Calculated properties

Al₅Li₃ (P2/m) by DFT (r2SCAN) (remark: doubtful) -> density of states N(E) averaged over approximately E_F ± 0.2 eV 0.356 states/eV per atom
L11 CuPt (R-3m), on the lattice of NiPt by DFT (PBE) -> density of states N(E) averaged over approximately E_F ± 0.2 eV 0.423 states/eV per atom, ⟨v_F⟩ 7.363 10⁵ m/s
SbAlP₂ (P4̄m2), lattice parameters set to GaAlP₂ values by DFT (PBEsol) -> density of states N(E) averaged over approximately E_F ± 0.2 eV 0.484 states/eV per atom, ⟨v_F⟩ 5.987 10⁵ m/s
CrN (P6̄m2), +2.25% shear deformation between [11̄00] and [112̄0] by DFT (PBE) -> density of states N(E) averaged over approximately E_F ± 0.2 eV 0.712 states/eV per atom, ⟨v_F⟩ 3.284 10⁵ m/s, strain energy per atom 3.239 meV/atom, shear stress component 5.680 GPa
InH2F (P4/mmm), +1.5% uniaxial strain along [001] by optB86b-vdW -> density of states N(E) averaged over approximately E_F ± 0.2 eV 0.068 states/eV per atom
CuAu-type BiNa by PBEsol+SOC -> density of states N(E) averaged over approximately E_F ± 0.2 eV 0.321 states/eV per atom, ⟨v_F⟩ 9.376 10⁵ m/s
TaZrCN (P3m1) by r²SCAN+rVV10 -> density of states N(E) averaged over approximately E_F ± 0.2 eV 0.199 states/eV per atom, ⟨v_F⟩ 5.428 10⁵ m/s
Pd₃Ir₂ (Immm), +1.2% shear deformation between [001] and [100] by DFT (PBEsol) -> density of states N(E) averaged over approximately E_F ± 0.2 eV 1.337 states/eV per atom, strain energy per atom 0.524 meV/atom, shear stress component 0.978 GPa
GaAlBi2 (P3m1) by AM05 -> density of states N(E) averaged over approximately E_F ± 0.2 eV 0.043 states/eV per atom
TaPbS2 (P63/mmc), -2.4% biaxial strain in the (0001) plane, other dimensions held by DFT (PBE) (remark: doubtful) -> density of states N(E) averaged over approximately E_F ± 0.2 eV 0.341 states/eV per atom, strain energy per atom 16.34 meV/atom
ordered W₀.₅Mo₀.₅O₃ (P4/mmm) by DFT (PBE) (remark: doubtful) -> density of states N(E) averaged over approximately E_F ± 0.2 eV 0.074 states/eV per atom
rock salt ScSb by DFT (PBEsol) -> density of states N(E) averaged over approximately E_F ± 0.2 eV 0.185 states/eV per atom, ⟨v_F⟩ 6.923 10⁵ m/s, melting point 1859 K
NiFe (R-3m) by DFT (r2SCAN) -> density of states N(E) averaged over approximately E_F ± 0.2 eV 0.835 states/eV per atom, ⟨v_F⟩ 3.868 10⁵ m/s, spin polarisation near the Fermi level -67.81 %, max. atomic spin moment m_s 2.794 Bohr magnetons; vs experimental value: Fe0.5Ni0.5 (alloy, Fm-3m): ordered moment = 2.54 μB (single crystal, for Fe, 300 K, disordered, neutron scattering)
beta1-Ni₃Si, biaxially strained by +2% in the (001) plane by DFT (PBEsol) (remark: doubtful) -> density of states N(E) averaged over approximately E_F ± 0.2 eV 0.452 states/eV per atom
MoMg₂N₂Br (P6̄m2) by revPBE (remark: doubtful) -> density of states N(E) averaged over approximately E_F ± 0.2 eV 0.401 states/eV per atom
NiCo₂Pd (Pmm2) by DFT (PBEsol) -> density of states N(E) averaged over approximately E_F ± 0.2 eV 1.042 states/eV per atom, ⟨v_F⟩ 2.769 10⁵ m/s, spin polarisation near the Fermi level -71.28 %, max. atomic spin moment m_s 1.922 Bohr magnetons
Ni₂Fe₂N (P4/mmm), biaxially strained by -1.2% in the (001) plane by DFT (PBEsol) -> density of states N(E) averaged over approximately E_F ± 0.2 eV 0.907 states/eV per atom, spin polarisation near the Fermi level -64.46 %, max. atomic spin moment m_s 3.043 Bohr magnetons
Ti₂WHfSi₄ (Pm), +1.6% uniaxial strain parallel to [100] by AM05 -> density of states N(E) averaged over approximately E_F ± 0.2 eV 0.538 states/eV per atom
Ca₃GeN (Pm3̄m) by DFT (PBE) -> density of states N(E) averaged over approximately E_F ± 0.2 eV 0.757 states/eV per atom, Hill shear modulus 37.70 GPa, E_Hill 92.25 GPa, C11 98.15 GPa, C12 34.31 GPa, C44 42.13 GPa
L12 ZrIr3 (Pm-3m) by vdW-DF-cx -> density of states N(E) averaged over approximately E_F ± 0.2 eV 0.681 states/eV per atom, ⟨v_F⟩ 5.169 10⁵ m/s
CoFeC₂O₆ (R3̄), biaxially strained by -2.4% in the (0001) plane by DFT (PBEsol) -> density of states N(E) averaged over approximately E_F ± 0.2 eV 0.778 states/eV per atom, spin polarisation near the Fermi level -99.96 %, max. atomic spin moment m_s 3.437 Bohr magnetons
MnVTa₂ (P2/m), biaxially strained by +2% in the (001) plane by vdW-DF-cx -> density of states N(E) averaged over approximately E_F ± 0.2 eV 0.953 states/eV per atom, ⟨v_F⟩ 3.821 10⁵ m/s, strain energy per atom 11.07 meV/atom, mean biaxial stress (tension positive) 5.911 GPa
NiSi (F-43m), at 12 GPa by DFT (PBE) -> density of states N(E) averaged over approximately E_F ± 0.2 eV 0.450 states/eV per atom, ⟨v_F⟩ 8.882 10⁵ m/s
potarite (HgPd), biaxially strained by +3% in the (001) plane by WC -> density of states N(E) averaged over approximately E_F ± 0.2 eV 0.403 states/eV per atom, ⟨v_F⟩ 7.614 10⁵ m/s, mean biaxial stress (tension positive) 1.395 GPa
CrMoN2 (R-3m) by DFT (PBE) (remark: not the ground state) -> density of states N(E) averaged over approximately E_F ± 0.2 eV 0.525 states/eV per atom, ⟨v_F⟩ 4.103 10⁵ m/s, spin polarisation near the Fermi level 36.60 %, max. atomic spin moment m_s 2.779 Bohr magnetons
SnAs (Fm3̄m), lattice parameters set to SnSb values by PW91 -> density of states N(E) averaged over approximately E_F ± 0.2 eV 0.493 states/eV per atom, ⟨v_F⟩ 10.96 10⁵ m/s
cubic perovskite CrKF₃ by DFT (r2SCAN) -> density of states N(E) averaged over approximately E_F ± 0.2 eV 0.183 states/eV per atom, spin polarisation near the Fermi level 100 %, max. atomic spin moment m_s 3.578 Bohr magnetons; vs experimental value: CrKF3 (C2/m): ordered moment = 3.34 μB (for Cr, at 10 K, by neutron diffraction, on a polycrystal)
VMnP₂ (P3̄m1) by DFT (r2SCAN) -> density of states N(E) averaged over approximately E_F ± 0.2 eV 0.500 states/eV per atom, ⟨v_F⟩ 3.072 10⁵ m/s, spin polarisation near the Fermi level -17.89 %, max. atomic spin moment m_s 2.298 Bohr magnetons
Ge₅Sn (I4̄m2) by PBEsol+SOC (remark: doubtful) -> density of states N(E) averaged over approximately E_F ± 0.2 eV 0.046 states/eV per atom
Sn₂CGe (R3m), +1% uniaxial strain parallel to [11̄00] by DFT (PBEsol) -> density of states N(E) averaged over approximately E_F ± 0.2 eV 0.190 states/eV per atom, ⟨v_F⟩ 4.395 10⁵ m/s, strain energy per atom 0.500 meV/atom, uniaxial stress σ (positive in tension) 0.848 GPa
TcWO₆ (P4/mmm), lattice parameters set to ReTcO₆ values by DFT (PBEsol) -> density of states N(E) averaged over approximately E_F ± 0.2 eV 0.184 states/eV per atom
MoZrN₂ (P6̄m2), pressurized to 7.5 GPa by WC -> density of states N(E) averaged over approximately E_F ± 0.2 eV 0.523 states/eV per atom